Simulation summary

Task: estimate the r²SCAN+D3 result for cadmium selenochromite spinel (remark: D3 may have made this false).
Answer: single-crystal elastic constant C33 99.7 GPa, single-crystal elastic constant C44 37.7 GPa and single-crystal elastic constant C66 37.7 GPa

Task: estimate the PBEsol+U result for double perovskite Ba2CoWO6 (at the r2SCAN geometry) (remark: on the structure from r²SCAN, of the electrons alone, at long wavelengths).
Answer: index of refraction 2.29 and optical anisotropy Δn 0.000

Q: What does r²SCAN+rVV10 give for spinel MnCr2S4 (Fd-3m)?
A: The magnetization M is 0.9 Bohr magnetons per atom.
Measurements on MnCr2S4 (Fd-3m) find a saturation moment per atom of 0.1757 μB (single crystal, 1.8 K, SQUID magnetometry).

Q: What does BLYP give for monoclinic Cr1 Na1 O6 Si2 (No. 15)?
A: The formation energy from the elements is -2.6 eV per atom.

Task: estimate the PBE result for Mn3Si (Fm-3m).
Answer: spin moment at the Mn site 2.43 μB
Measurements on it find an ordered moment of 1.72 μB (single crystal, for Mn, single-crystal neutron diffraction).

Q: What does revPBE give for hP12-tungsten diboride (No. 194)?
A: The bulk elastic modulus is 315 GPa.
In experiments on it, the bulk modulus is 349 GPa (powder, ultrasonic).

Task: estimate the AM05 result for stolzite (lead tungsten oxide).
Answer: volume per atom 15 Å³ per atom
When it is measured, the volume is 15.28 Å³/atom (diffraction).

Task: estimate the PBEsol result for orthorhombic perovskite barium zirconium trisulfide.
Answer: volume per atom 24 Å³ per atom

Task: estimate the PBE0 result for orthorhombic Br1 Cs1 I2 Pb1 (No. 62).
Answer: formation energy from the elements -1.2 eV per atom

Q: What does RPBE give for santarosaite (copper(II) metaborate)?
A: The formation energy from the elements is -1.7 eV per atom.

Task: estimate the B3LYP result for zinc-blende beryllium telluride (at the r2SCAN geometry).
Answer: computed minimum direct band gap 4.97 eV
Experiment gives BeTe (F-43m) a smallest direct gap of 4.1 eV (zinc blende, 300 K, optical reflection).

Task: estimate the revTPSS result for Nb2CAs MAX phase (No. 194).
Answer: formation energy from the elements -0.8 eV per atom

Task: estimate the HSE06, corrected for spin-orbit coupling result for trigonal Cs3Bi2Br9 (caesium bismuth bromide) (No. 164).
Answer: computed minimum direct band gap 2.48 eV
In experiments on Cs3Bi2Br9 (P-3m1), the band gap is 2.5 eV.

Task: estimate the vdW-DF-cx result for orthorhombic I3 K1 O13 V2 (No. 46).
Answer: volume per atom 14 Å³ per atom
Measurements on it find a volume of 15.30 Å³/atom (293 K, diffraction).

Task: estimate the revTPSS result for B20 iron monogermanide (No. 198).
Answer: spin moment at the Fe site 1.15 μB
Experiment gives it an ordered moment of 1 μB (cubic B20, for Fe, quoted from earlier work).

Q: What does r²SCAN0 give for LiYbW2O8 (P2/c)?
A: The magnetization M is 0.1 Bohr magnetons per atom.

Task: estimate the MS2 result for rhombohedral Cr1 O6 Sc3 (No. 148).
Answer: magnetization M 0.3 Bohr magnetons per atom

Q: What does r²SCANh give for BaMn2P2 (I4/mmm)?
A: The cell parameter a is 4.082 Å and the length of lattice vector c is 13.163 Å.
Measurements on it find a = 4.038, c = 13.065 Å (ThCr2Si2-type tetragonal, 300 K, powder XRD).

Task: estimate the r2SCAN result for bixbyite In2O3 (Ia-3).
Answer: single-crystal elastic constant C33 253 GPa, single-crystal elastic constant C44 65.2 GPa and single-crystal elastic constant C66 65.2 GPa

Task: estimate the PBEsol, at 300 K with vibrations, on the crystal relaxed again in that result for pyrite-type platinum diarsenide.
Answer: volume per atom 18 Å³ per atom
Experimentally, it has a volume of 17.71 Å³/atom (diffraction).

Q: What does SCAN give for alpha-MoSi2 (I4/mmm)?
A: The single-crystal elastic constant C33 is 531 GPa, the single-crystal elastic constant C44 is 200 GPa and the single-crystal elastic constant C66 is 191 GPa.
Measurements on it find a C33 of 514.5 GPa, a C44 of 207 GPa (C11b, single crystal, 0 K values) and a C66 of 200 GPa (C11b, single crystal, 0 K values).

Task: estimate the r²SCAN+rVV10 result for HgIn2Te4 (I-42m).
Answer: formation energy from the elements -0.4 eV per atom

Task: estimate the rev-vdW-DF2 result for SrMgSnSe4 (Fdd2).
Answer: formation energy from the elements -1.1 eV per atom

Task: estimate the r²SCAN-L result for triclinic Ag1 Bi1 P2 S6 (No. 2).
Answer: computed minimum direct band gap 1.52 eV
In experiments on Ag1 Bi1 P2 S6 (P-1), the band gap is 1.7 eV (powder, 295 K, diffuse reflectance).